DFT results

VDyO₄ (I4₁/a) | r2SCAN meta-GGA | bulk modulus: 162 GPa; vs expt.: bulk modulus 153 GPa (powder, high-pressure XRD in boron nitride)
BeCaSiO₄ (Cm) | HSE06 hybrid DFT | computed least direct gap: 6.22 eV | computed band gap with spin-orbit coupling: 6.08 eV